Hf2Se10SnV2 (space group #164) | rVV10 | magnetic moment 0.15 Bohr magnetons per atom
As3PS2Te4 (space group #8) | MN12-SX | calculated band gap 0.88 eV
AuScTe2 (space group #166) | RPA@r2SCAN | E_form -0.64 eV atom⁻¹
Al3Fe2Pt (space group #123) | HLE17 | magnetic moment 0.57 Bohr magnetons per atom
C10F8 (space group P21/c) | r2SCAN+D3(BJ) | average distance from the F site to its first coordination shell 1.331 Å
Y2AsSb (space group P3m1), at 1.5 GPa | HSE06 | calculated band gap 0.00 eV
CsCl-type rhodium aluminide, biaxially strained by +2% in the (110) plane | TPSS | volume per atom 13.7 Å3/atom
ClCoTe (space group #11) | LDA | harmonic average of the effective mass of holes over crystal directions 1.930 mₑ
MnAgTl2Te4 (space group I-42m) | GAM | E_form -0.15 eV atom⁻¹
C2H3AuClN (space group #11), at p = 0.5 GPa | r2SCAN+D3(BJ) | volume per atom 13.2 Å3/atom
Hg2PbSeTe2 (space group #156), lattice parameters set to PbCd2SeTe2 values | HSE06 | calculated band gap 0.42 eV
antifluorite rubidium oxide | AM05 | volume per atom 25.9 Å3/atom [experiment: volume 25.52 Å³/atom (diffraction)]
Al6CoNi2Ru (space group #156) | HSE12 | volume per atom 13.8 Å3/atom
Cd2HgSeTe2 (space group #44) | PET-MAD-S 1.6 (machine-learned potential) | volume per atom 26.8 Å3/atom
O8PbSn3 (space group #71) | HSE06 | calculated band gap 1.87 eV
CoGaNi6 (space group #123) | mBEEF | DOS within ~0.2 eV of EF 0.594 states/eV per atom | spin polarisation near the Fermi level -57.89 % | highest spin moment of any atom 2.051 μ_B